PBEsol+U gives rhombohedral CdZnSe₂ (R3m) a theoretical band gap of 0.5 eV. Measurements on CdZnSe2 (alloy, F-43m) find a band gap of 2.1 eV (experimental value quoted from Adachi's 2009 compilation). optB86b-vdW gives AlCu (Pm-3m) (at 4 GPa) a theoretical band gap of 0.0 eV. In experiments on AlCu (C2/m) at ambient pressure, the band gap is 0 eV (metallic, no gap).